monoclinic CaYSc<sub>4</sub>O<sub>8</sub> [P2<sub>1</sub>/m] was studied in DFT (r2SCAN), where its volume equals 11.7 Å³/atom.
Within hybrid DFT (HSE06), cubic La<sub>3</sub>Cu<sub>3</sub>Bi<sub>4</sub> [I-43d] is found to have a theoretical least direct gap of 0.60 eV.
Within DFT (r2SCAN), CaPbZnGa2GeO8 [Pc] is found to have a net magnetic moment of 0.00 μB/atom.
Within DFT (r2SCAN), the (111) cubic ThMnNi<sub>4</sub> surface [F-43m] is found to have an adsorption energy of whole N2 in r2SCAN of -1.21 eV.
A Ge<sub>As</sub> center in monoclinic As<sub>4</sub>S<sub>5</sub> [P2<sub>1</sub>/m] was studied in the study of a defect (r2SCAN+rVV10, against HSE06's band edges), where its defect's formation energy in mid-gap, under the growth that favours it equals 1.14 eV.
Within r2SCAN+rVV10, Ag2CdSn3Se2S6 [R-3m] is found to have a density of 5.30 g/cm³, an energy above competing phases of -10 meV/atom and a cohesive energy of 3.48 eV/atom.
LiAgZn4Al2O8 [P2_1] was studied in DFT (r2SCAN), where its net magnetic moment equals 0.00 μB/atom.
Within DFT (r2SCAN), ceria (CeO<sub>2</sub>) is found to have a shear modulus of 78 GPa and a Young's modulus of 206 GPa. When it is measured, the shear modulus is 82.7 GPa (cubic fluorite, ceramic, ultrasonic shear sound speed and XRD density) and the Young's modulus is 215 GPa (polycrystal, nanoindentation).
CsScTe2 [R-3m] was studied in r2SCAN+rVV10, where its formation energy equals -1.48 eV/atom.
The (001) surface of CsIr2Si2 [I4/mmm] was studied in r2SCAN+rVV10, where its surface energy equals 0.50 J/m2.
monoclinic Si<sub>16</sub>O<sub>31</sub> [C2] was studied in r2SCAN+rVV10, where its net magnetic moment equals 0.00 μB/atom.
Within DFT (r2SCAN), orthorhombic Li<sub>2</sub>PO<sub>2</sub>N [Cmc2<sub>1</sub>] is found to have a hole self-trapping energy of 0.87 eV and a depth of the self-trapped hole's level of 2.03 eV.